Calculated properties

trigonal Co3NiCu8 (P-3m1) by PET-OMat-S (machine-learned potential) => energy of formation 0.1 eV/atom
orthorhombic Ba4Au2CuAgAs4 (Imm2) by PET-MAD-S 1.6 (machine-learned potential) => bulk modulus 52 GPa
monoclinic Hf3S4Te2 (C2/m), +1% isotropic strain within the (100) plane by rVV10 => volume 27 Å³/atom
Na2SnZrS4 (P2/m), on the lattice of Na2SnZrSe4 by DFT (PBEsol) => lowest optical phonon at the zone centre (negative if imaginary) 33.48 cm⁻¹
orthorhombic InGaNBi (Pmn21) by r2SCAN meta-GGA => density of states within about 0.2 eV of the Fermi level 0.192 states/eV per atom
InLuZn (P-62m) by DFT (PBEsol) (remark: doubtful) => density of states within about 0.2 eV of the Fermi level 0.366 states/eV per atom
CaCdMgSi2 (I-4m2) by TPSS => density of states within about 0.2 eV of the Fermi level 0.406 states/eV per atom
tetragonal V4Rh4Ga2BiSb (I-4), keeping the Nb4Rh4Ga2BiSb lattice by PET-MAD-S 1.6 (machine-learned potential) => lowest optical phonon at the zone centre (negative if imaginary) 63.40 cm⁻¹
AsCl2Br (P1) by r2SCAN+D3(BJ) => hole mass (harmonic mean over directions) 0.819 m_e
tetragonal LiBSe2 (I-42d) by DFT (PBEsol) => lowest optical phonon at the zone centre (negative if imaginary) 85.08 cm⁻¹, mean electronic relative permittivity 6.404, long-wavelength refractive index (mean over directions) 2.530, birefringence (extraordinary less ordinary index) 0.008
Au3GeS4 (I-42m) by SOGGA => density of states within about 0.2 eV of the Fermi level 0.543 states/eV per atom
rhombohedral La2PbSnO6 (R-3) by DFT-LDA => volume 15 Å³/atom
monoclinic SrMgPO4F (C2/c) by SevenNet-0+D3(BJ) (machine-learned potential) => lowest optical phonon at the zone centre (negative if imaginary) 52.03 cm⁻¹
BeMg3Se4 (R3m) by PET-OMat-S (machine-learned potential) => volume 24 Å³/atom
monoclinic Pt3Se4Te2 (C2/m) by r2SCAN+D3(BJ) => energy of formation -0.4 eV/atom
tetragonal Zr3Pt4Sb4 (I-42m) by PET-OMAD-S (machine-learned potential) => shear modulus (Hill average) 44.35 GPa, Young's modulus (Hill average) 117.6 GPa, elastic constant C11 159.8 GPa, elastic constant C12 90.12 GPa, elastic constant C13 89.39 GPa, elastic constant C33 153.7 GPa
trigonal Cs2HfF6 (P-3m1) by r2SCAN meta-GGA => density 5.330 g/cm³, mean distance to the nearest neighbour 2.241 Å, lattice constant a 6.365 Å, lattice constant c 4.958 Å, mean distance from the Hf site to its 6 nearest neighbours 1.996 Å; vs measured: a = 6.39, c = 5 Å (diffraction)
KNaZnS2 (C2/c) by DFT (PBEsol) => lowest optical phonon at the zone centre (negative if imaginary) 50.53 cm⁻¹, mean electronic relative permittivity 4.052, long-wavelength refractive index (mean over directions) 2.013
tetragonal MgYSn2 (P4/mmm) by HSEsol => shear modulus (Hill average) 25.89 GPa, Young's modulus (Hill average) 68.42 GPa, elastic constant C11 81.11 GPa, elastic constant C12 55.91 GPa, elastic constant C13 45.96 GPa, elastic constant C33 121.8 GPa
trigonal Y3SbBi2 (P-3m1) by DFT-LDA => density of states within about 0.2 eV of the Fermi level 0.154 states/eV per atom
rhombohedral GaAlPSb (R3m) by r2SCAN meta-GGA => volume 24 Å³/atom
tetragonal La5Ag (P4/mmm), +1% isotropic strain within the (110) plane by PET-OMat-S (machine-learned potential) => lowest optical phonon at the zone centre (negative if imaginary) 39.56 cm⁻¹
tetragonal AuGaTe2 (I-42d) by PET-OMat-S+D3(BJ) (machine-learned potential) => shear modulus (Hill average) 19.26 GPa, Young's modulus (Hill average) 51.51 GPa, elastic constant C11 70.09 GPa, elastic constant C12 45.67 GPa, elastic constant C13 44.39 GPa, elastic constant C33 65.29 GPa
trigonal HfZrS3Te (P3m1) by rVV10 (remark: without LO-TO splitting) => top optical phonon 315 cm-1
B2 NiMn (Pm-3m) by r2SCAN+SOC => density of states within about 0.2 eV of the Fermi level 0.481 states/eV per atom, largest spin moment on one atom 3.834 μB, largest orbital moment on one atom, in size 0.046 μB
Mg2As2S4BrCl (Cm) by MACE-MPA-0 (machine-learned potential) => volume 23 Å³/atom
BaIrRhB2 (I-4m2) by PET-OMat-S (machine-learned potential) => energy of formation -0.5 eV/atom
orthorhombic Cd2Zn2SSe3 (Amm2) by HSE06 hybrid DFT => lattice constant a 4.109 Å, lattice constant b 8.267 Å, lattice constant c 11.81 Å, density 5.170 g/cm³, mean distance to the nearest neighbour 2.475 Å
hexagonal ScIn2 (P6/mmm) by r2SCAN meta-GGA => energy of formation -0.4 eV/atom
cubic MgInCl3 (Pm-3m) by DFT (PBEsol) => volume 24 Å³/atom
tetragonal Cu2GaPSe4 (I-42m) by r2SCAN meta-GGA => density 5.018 g/cm³, mean distance to the nearest neighbour 2.424 Å, lattice constant a 5.670 Å, lattice constant c 11.19 Å, mean distance from the P site to its 4 nearest neighbours 2.547 Å
trigonal Cd2Ga2S5 (P-3m1) by HSE06+D3 => density 4.512 g/cm³, mean distance to the nearest neighbour 2.380 Å, lattice constant a 3.778 Å, lattice constant c 15.62 Å, mean distance from the Cd site to its 6 nearest neighbours 2.662 Å